Calculated properties

compound, space group, method, calculated VBM–CBM gap [eV], experiment
orthorhombic ZrSe₂, Pca2₁, HSE03, 1.09, ZrSe2 (P-3m1): band gap 1.18 eV